DFT results

AgCuHgSiS4 (Pc) (temperature: 300) was studied in r2SCAN+rVV10, where its r2SCAN BTE lattice thermal conductivity along c at 300 K equals 0.62 W/m·K.

Ag₂GaCrO₄ (P2/m, #10) was studied in Boltzmann equation in r2SCAN+U, where its coherence fraction κC/κL at 300 K (r2SCAN+U, BTE) equals 1.00 % and its mean phonon Γ/ω (r2SCAN+U, 300 K) equals 1.0 %.

Within r2SCAN, BiAlO3 (Pcca) is found to have a lattice thermal conductivity κa at 300 K from r2SCAN BTE calculations of 5.85 W/m·K, a lattice thermal conductivity along the b axis at 300 K (BTE, r2SCAN) of 4.56 W/m·K, a r2SCAN BTE lattice thermal conductivity along c at 300 K of 2.72 W/m·K, a phonon mean-free-path at a normalised accumulated thermal conductivity of 0.5 at 300 K (Peierls–Boltzmann equation, r²SCAN) of 17.1 nm, an isotope-pure κph at T = 300 K, averaged over directions (BTE, r2SCAN) of 4.40 W/m·K and a Γ_4ph/Γ_total of heat-carrying phonons at 300 K (r2SCAN, BTE) of 11.5 %.

TiMnZnGa (Pmmm) was studied in r2SCAN, where its bulk elastic modulus equals 104 GPa.

LaZnAl (C2/m, #12) was studied in PBEsol, where its resistivity ρ at 300 K equals 51 uOhm cm.

Within r2SCAN, LaZrIr (P4/nmm, #129) (element: O) is found to have a mean oxygen binding energy at interstitial sites of 5.33 eV, a volume increase of the O-filled structure relative to the unfilled host of 5.8 % and an oxygen atoms accommodated per host formula unit of 1.

Within r2SCAN+rVV10, La₂Rh₃Bi₂ (Pmmn, #59) is found to have a bulk elastic modulus of 72 GPa.

Cd₃Zn₂TeSe₄ (C2, #5) was studied in r2SCAN+rVV10, where its magnetization M equals 0.0 μB per atom.

inverse spinel dizinc stannate (Imma, #74) was studied in r2SCAN+rVV10, where its bulk elastic modulus equals 168 GPa. Experimentally, Zn2SnO4 (inverse cubic spinel, Fd-3m) has a bulk modulus of 150 GPa (300 K, high-pressure synchrotron powder XRD).

Y₂O₂(O₂) (C2/m, #12) was studied in r2SCAN, where its calculated smallest direct gap equals 4.60 eV.

YAgBi₂ (P4/nmm, #129) was studied in r2SCAN, where its r2SCAN electron-phonon resistivity at 300 K in the lowest-resistivity direction equals 17.17 uOhm cm.

Within r2SCAN, Mg₂HgSe₃ (Cmc2₁, #36) is found to have a magnetization M of 0.0 μB per atom.

Li₂SrGeTe₄ (I4̄2m, #121) (gap: HSE06, wavelength: 589, thickness: 500) was studied in an independent-particle absorption spectrum (r2SCAN, shifted to HSE06's gap), where its calculated absorption onset relative to the band gap equals 1.25 eV, its 589 nm refractive index equals 2.98 and its 589 nm birefringence equals 0.128.

Ca₂AgO₃ (C2/m, #12) was studied in HSE06, where its calculated E_gap equals 1.4 eV.

Within r2SCAN, pyroxene CaZnGe₂O₆ is found to have a formation energy of -2.2 eV atom⁻¹.

Within r2SCAN, hexagonal lanthanum trihydroxide (P6₃/m, #176) is found to have a magnetization M of 0.0 μB per atom.

Within r2SCAN, Pr3Pt4 (R-3) is found to have a shear modulus of elasticity of 28 GPa and a tensile modulus of 77 GPa.

B₂AsP (I4̄2d, #122) was studied in r2SCAN's bands fitted to HSE06's (with spin-orbit coupling), where its HSE06+SOC band gap of the bands used equals 1.82 eV.

Zr₃GeO (Cmcm, #63) was studied in r2SCAN, where its resistivity ρ at 300 K equals 42 uOhm cm.

Ra₂Mg(BO₃)₂ (R3̄m, #166) was studied in r2SCAN, where its mass per unit volume equals 6.78 g/cc, its energy relative to competing phases equals -22 meV per atom and its atomization energy per atom equals 6.03 eV atom⁻¹.

Within r2SCAN, In₄Se₃S (P6₃mc, #186) is found to have a mass per unit volume of 5.04 g/cc, an energy relative to competing phases of 5 meV per atom and an atomization energy per atom of 3.20 eV atom⁻¹.

Within phonons at Γ and the response to a field (r2SCAN+rVV10), BaSiP2 (C2/c) (temperature: 600, bands: hse06, carriers: holes, doping: 19) is found to have a static dielectric constant used in AMSET of 21.7 and an effective PO phonon energy ħω_PO of 17 meV.

Within r2SCAN, Ba₃ZnIn (Pmc2₁, #26) is found to have a mass per unit volume of 4.60 g/cc, an energy relative to competing phases of 65 meV per atom, an atomization energy per atom of 2.27 eV atom⁻¹ and a total density of states (TDOS) at EF of 0.89 per eV per atom.

Within AMSET without the carriers' screening of phonons (r2SCAN's bands fitted to HSE06's, with spin-orbit coupling), Ba₃Sn₂O₇ (I4/mmm, #139) is found to have a fraction of electron scattering due to polar phonons in the pure crystal at 900 K of 98 %, an n-type power factor anisotropy at 900 K (AMSET, best-axis peak over worst-axis value at the same doping) of 65.8, an AMSET power factor at 900 K and optimal electron doping along the most favourable axis of 3.3 μW/(cm K²), an AMSET n-type conductivity at 900 K for n = 10¹⁹ cm⁻³ of 12 S/cm and an electron drift mobility μ computed using AMSET at a carrier density of 10¹⁹ cm⁻³ and 900 K of 7 cm²/Vs.

Within r2SCAN, Zn₂MnPd₂O₈ (C2/m, #12) is found to have a formation energy of -1.2 eV atom⁻¹.

Within HSE06, In₃VO₆ (Ia3̄, #206) is found to have a calculated smallest direct gap of 2.22 eV and a calculated fundamental gap including spin–orbit effects of 2.19 eV.

Ba₆BiP₃ (Pmn2₁, #31) was studied in HSE06, where its calculated E_gap equals 1.4 eV.

Mg3V2O8 (Cmce) was studied in r2SCAN, where its bulk elastic modulus equals 120 GPa.

Within r2SCAN, the (114) surface of YRhGa3Ge (I4/mmm) is found to have a surface energy σ of 0.8 J/m2.

Within HSE06, barium hexafluorostannate (R3̄, #148) is found to have a calculated smallest direct gap of 7.92 eV.

The (30-32) surface of DyAuIn (P-62m) was studied in r2SCAN, where its surface energy σ equals 1.2 J/m2.

Within HSE06, spinel Lu₂CdSe₄ is found to have a calculated smallest direct gap of 1.52 eV and a calculated fundamental gap including spin–orbit effects of 1.36 eV.